Q: What does HSE06 hybrid DFT give for CdZn3O4 in P3m1?
A: The computed band gap is 1.69 eV.
Measurements on CdZn3O4 (alloy, P63mc) find a band gap of 2.46 eV (film, near-band-edge luminescence).